First-principles data

crystal  space group  system  method  remark  result  experiment
TiMn2P12  #15  -  DFT (PBE)  -  average volume per atom 14.9 Å3/atom  -
SnGeSi2O8  Cmm2  -  DFT (PBEsol)  -  ΔEf -2.18 eV/atom  -
In2SbBi  P4mm  at 6 GPa  PBE+D3+SOC  -  N(EF) 0.356 states/eV per atom; mean Fermi speed 6.063 10⁵ m/s  -
HfTiO4  #119  -2.4% biaxial strain in the (001) plane  MACE-MPA-0 (machine-learned potential)  -  strain energy 12.85 meV/atom; mean biaxial stress (tension positive) -6.587 GPa  -
In2ClI  Amm2  +1.5% uniaxial strain along [010]  HSE06@PBE  -  calculated minimum direct energy gap 1.661 eV  -
Te  #12  at 4 GPa  AM05  -  calculated E_gap 0.00 eV  Te (P3221) at ambient pressure: band gap = 0.33 eV
B2NP  #187  -  mBJ  -  effective mass of electrons 0.09 m₀  -
Au2Ag3In5Sn2  #8  -  vdW-DF-C09  doubtful: it includes the strain energy of another functional's geometry  ΔEf 0.03 eV/atom  -
Sr2HfZrO6  I4/m  +1.6% biaxial strain in the (001) plane  DFT-LDA  -  average volume per atom 13.6 Å3/atom  -
Cd4SSe2Te  #8  -  PET-OMAD-S (machine-learned potential)  -  lowest Γ-point phonon frequency excluding acoustic modes (imaginary reported as negative) 27.94 cm^-1  -
Fe3SO6  #146  at 10 GPa  r2SCAN meta-GGA  -  total magnetic moment per atom 0.40 μB per atom  -
V2O5  #2  -  PET-OMAD-S+D3(BJ) (machine-learned potential)  -  compression modulus 73 GPa  V2O5 (Pmmn): bulk modulus = 50 GPa